Calculated properties

Formula & Symmetry & Case & measured & Method & V/N [Å3/atom] \\
\hline
C$_{10}$H$_{10}$Cl$_{4}$N$_{2}$Pt & C2/m & 3 GPa & C10H10Cl4N2Pt (C2/m) at ambient pressure: volume 11.74 Å³/atom (173 K, diffraction) & rVV10 & 10 \\